Measurements on MgF2 (P42/mnm) find a volume of 10.87 Å³/atom (diffraction). r²SCAN gives MgF2 [Pa-3] a volume of 9.9 Å³/atom.
PET-MAD-S 1.6 (machine-learned potential) gives VNb<sub>2</sub>HfC<sub>4</sub> [R3m] a volume of 11.0 Å³/atom.
As measured, Fe2CaP2 (I4/mmm) has a volume of 14.84 Å³/atom (diffraction). PBE gives Fe<sub>2</sub>CaP<sub>2</sub> [I4/mmm] a volume of 14.6 Å³/atom.
In the lab, InN (P63mc) shows a volume of 15.39 Å³/atom (diffraction). PBEsol gives rock-salt indium nitride a volume of 12.6 Å³/atom.
PBE+D3(BJ) predicts that InSe [R3m] has a volume of 29.0 Å³/atom.
PBE+D3(BJ) predicts that ZnCdTe<sub>2</sub> [I-42d] has a volume of 31.7 Å³/atom.
PBEsol gives TiPdSi2 [P21/m] a volume of 14.7 Å³/atom.
In experiments on W (Im-3m), the volume is 15.85 Å³/atom (298 K, diffraction). PBEsol gives W [Im-3m] a volume of 15.7 Å³/atom.
PET-MAD-S 1.6 (machine-learned potential) predicts that Mo<sub>2</sub>GeSi<sub>3</sub> [Amm2] has a volume of 13.7 Å³/atom.
PBE predicts that Tl3NSe2S [Cm] has a volume of 27.4 Å³/atom.
PBE gives Sn<sub>2</sub>Si<sub>2</sub>GeC<sub>3</sub> [R3m] a volume of 15.9 Å³/atom.
PBE predicts that Cd<sub>3</sub>ZnMg<sub>2</sub>SSe<sub>5</sub> [P3m1] has a volume of 27.2 Å³/atom.
PBE+D3(BJ) gives Bi<sub>2</sub>Sb<sub>2</sub>SeTe<sub>5</sub> [C2/m] a volume of 31.7 Å³/atom.
PBE predicts that LiSrN [P42/mmc] has a volume of 18.2 Å³/atom.
PBE predicts that AuAgK<sub>2</sub>O<sub>4</sub> [P-1] has a volume of 16.1 Å³/atom.
Experimentally, Ti (P63/mmc) has a volume of 17.66 Å³/atom (diffraction). PBEsol gives Ti (titanium) [Fm-3m] a volume of 16.7 Å³/atom.
PBEsol predicts that InBP<sub>2</sub> [R3m] has a volume of 17.9 Å³/atom.
PET-OMAD-S (machine-learned potential) gives Al<sub>5</sub>GaAsP<sub>5</sub> [Pmm2] a volume of 20.8 Å³/atom.
GFN1-xTB (tight binding) gives W7Ta [P-4m2] a volume of 17.3 Å³/atom.
PET-OMAD-S (machine-learned potential) gives Ga<sub>6</sub>P<sub>3</sub>Sb<sub>2</sub>As [C2] a volume of 23.1 Å³/atom.
PBEsol predicts that AlScGa<sub>2</sub>O<sub>6</sub> [P1] has a volume of 10.8 Å³/atom.
PBE+D3 predicts that chalcopyrite SnMgP<sub>2</sub> has a volume of 25.3 Å³/atom.
LDA gives In2GaS4 [P3m1] a volume of 23.1 Å³/atom.
In the lab, Bi2Se3 (R-3m) shows a volume of 28.38 Å³/atom (diffraction). PBE+D3(BJ) predicts that rhombohedral bismuth selenide has a volume of 28.1 Å³/atom.
In experiments on AgCsF3 (I4/mcm), the volume is 17.94 Å³/atom (diffraction). SCAN gives AgCsF<sub>3</sub> perovskite a volume of 17.3 Å³/atom.
r²SCAN predicts that HgCdMgO<sub>3</sub> [Cm] has a volume of 15.1 Å³/atom.
In experiments on Ag (P63/mmc), the volume is 18.04 Å³/atom (diffraction). PBE gives 4H-silver [P6<sub>3</sub>/mmc] a volume of 17.8 Å³/atom.
Stillinger-Weber (force field) gives Hg<sub>2</sub>Cd<sub>4</sub>Se<sub>5</sub>S [P3m1] a volume of 27.3 Å³/atom.
PBE predicts that Ti<sub>6</sub>BGa<sub>2</sub> [P-62m] has a volume of 15.4 Å³/atom.
r²SCAN predicts that LaPd2Sb2 [P4/nmm] has a volume of 23.0 Å³/atom.
As measured, C (Fd-3m) has a volume of 5.67 Å³/atom (303 K, diffraction). PBEsol predicts that C [R-3] has a volume of 5.5 Å³/atom.
PBE predicts that La3ScIn2 [P-3m1] has a volume of 30.9 Å³/atom.